We ran DD-RSH-CAM with spin-orbit coupling on monoclinic Ga2Ge2O7 in C2/c, #15 and found that its calculated energy gap is 6.77 eV.
When Sr2WO5 in Pnma is calculated with r2SCAN+rVV10, the ΔEf is -3.02 eV per atom.
When an O monovacancy (V_O) in orthorhombic Lu3TaO7 in C222_1, #20 is calculated with the study of a defect (r2SCAN, against HSE06's band edges), the formation energy of the defect with the Fermi level at mid-gap, under growth conditions that favour it is -0.93 eV.
When the (010) surface of Ti3SiC in Cmcm is calculated with r²SCAN, the work function φ is 4.73 eV.
When cubic Sc3SnO in Pm-3m, #221 is calculated with r2SCAN+rVV10, the net magnetic moment μ is 0.00 Bohr magnetons per atom.
We ran DD-r2SCANH with spin-orbit coupling on monoclinic In10Si2O19 in Pm, #6 and found that its DD-r²SCANH direct–fundamental gap difference Eg,dir − Eg is 0.58 eV.
We ran r2SCANh on orthorhombic tungsten digermanide in Pnma, #62 and found that its ρ is 11.69 g/cc and its ΔE vs. competing phases is 55 meV atom⁻¹. Experiment gives WGe2 (MoSi2 type, I4/mmm) a density of 12.1 g/cm³ (X-ray density, Ge-rich limit of homogeneity range, X-ray powder diffraction).
We ran r2SCAN+U+rVV10 on rhombohedral BaNi2(AsO4)2 in R-3, #148 and found that its calculated smallest direct band-gap energy Eg,dir is 3.74 eV and its calculated band gap with SOC is 3.74 eV.
When sodalite-type Sr4Al6O12Te is calculated with an estimate of Ce³⁺'s light (PBEsol ΔSCF and a learned potential's force constants), the estimated ΔE_Stokes(Ce³⁺) is 0.08 eV and the estimated FWHM of each of the two Ce³⁺ emission bands at 300 K is 116 meV.
When the (110) surface of tetragonal TiTc2 in I4/mmm, #139 (sites: 2) is calculated with RPA, on RPBE's structures, the RPA adsorption energy of CO is -1.93 eV.
When tetragonal Ca6AuIn2 in P4_2/mnm, #136 is calculated with r²SCAN, the ρ is 3.95 g/cc, the ΔE vs. competing phases is 17 meV atom⁻¹, the crystal binding energy relative to isolated atoms is 2.83 eV per atom and the DOS at EF is 0.33 per eV per atom.
We ran r²SCAN on tetragonal copper(I) orthovanadate in I-42m, #121 and found that its net magnetic moment μ is 0.00 Bohr magnetons per atom.
We ran HSE06 on rhombohedral Ba6YCr(BO3)6 in R-3, #148 (remark: the magnetic order is undecided) and found that its maximum local magnetic moment is 2.48 μB, its magnetisation μ0M is 0.08 T and its magnetic energy difference ΔE = E_other − EFM (lowest-energy other order) is 0.0 meV per magnetic atom.
We ran r²SCAN on a neutral Zn vacancy in ScAg3Zn8 in P3m1 and found that its net moment change per monovacancy (ΔM_vac) is 0.00 μB.
When chalcopyrite BeSiAs2 in I-42d, #122 is calculated with r2SCANh, the calculated smallest direct band-gap energy Eg,dir is 1.77 eV, the ρ is 4.12 g/cc and the ΔE vs. competing phases is -123 meV atom⁻¹.
We ran r²SCAN on the (100) surface of ScAlF6 in Fm-3m and found that its surface energy γ is 0.77 J/m².
When cubic neodymium hafnium oxide in Fd-3m, #227 is calculated with HSE06 (remark: 4f levels left out), the calculated energy gap is 5.52 eV. As measured, it has a band gap of 5.0 eV (single crystal, ultraviolet absorption).
When In2SeS in P3m1 is calculated with r2SCAN+rVV10, the volume is 32.2 Å3/atom.
When Ag24Sb7SiS32 in Cm is calculated with r2SCANh, the volume is 23.9 Å3/atom.
We ran HSE06 on rhombohedral DySbTe2Se in R3m, #160 (remark: 4f levels left out) and found that its calculated smallest direct band-gap energy Eg,dir is 1.37 eV.
We ran PBEsol on the (211) surface of tetragonal Nb3B2 in P4/mbm, #127 and found that its surface energy γ is 3.29 J/m².
We ran RPA, on RPBE's structures on the (001) surface of Pd4Cu in I4/mmm and found that its E_ads(H) from the RPA is -0.44 eV, its RPA adsorption energy of CO is -1.46 eV and its RPA relative adsorption energy Ead(H) − Ead(CO) is 1.03 eV.
When monoclinic Y2PdGe in P2_1/m, #11 is calculated with r²SCAN, the G is 44 GPa and the tensile modulus is 113 GPa.
We ran r²SCAN on a dilute Ta solute in Y3Ge5 in Fdd2 and found that its dissolution energy of tantalum is 0.96 eV, its dissolution energy of tantalum at saturation is 1.70 eV and its misfit volume of Ta is -14.3 Å^3.